Computed values

CsRbCd2P2 (P4mm, no. 99) (fixed CsRbCd2As2 cell) was studied in HSE06 hybrid DFT, where its theoretical band gap equals 1.1 eV.

HfSiO4 (I4_1/amd, no. 141) (+2% (001) biaxial strain) was studied in MACE-MPA-0+D3(BJ) (machine-learned potential), where its volume per atom equals 11 A^3/atom. As measured, unstrained HfSiO4 (I41/amd) has a volume of 10.73 Å³/atom (diffraction).

InGa2PSb2 (P3m1, no. 156) (under 2 GPa pressure) was studied in HSE06 hybrid DFT, where its theoretical band gap equals 0.0 eV.

Within HSE06 hybrid DFT, ZnGa2GeN4 (I-42m) is found to have a theoretical band gap of 3.0 eV. In experiments on ZnGa2GeN4 (alloy, P63mc), the band gap is 3.02 eV.

Within r2SCAN meta-GGA, PbZn4S4Te (R3m) is found to have a formation energy per atom of -0.7 eV/atom.

MgBe3P2N6 (P1, no. 1) was studied in GGA-PBEsol, where its volume per atom equals 9 A^3/atom.

Within r2SCAN meta-GGA, CoSi (Pnma, no. 62) is found to have an a-axis length of 5.250 angstrom, a cell length b of 2.893 angstrom, a unit-cell edge length c of 5.979 angstrom, a crystallographic density D_x of 6.365 g/cm3, an average nearest-neighbour interatomic distance of 2.265 angstrom and a shortest Co–neighbor distance in the first coordination shell of 2.265 angstrom. When CoSi (P213) is measured, the density is 6.582 g/cm³ (X-ray).

InHF2 (C2/m, no. 12) was studied in PET-MAD-S 1.6 (machine-learned potential), where its volume per atom equals 19 A^3/atom.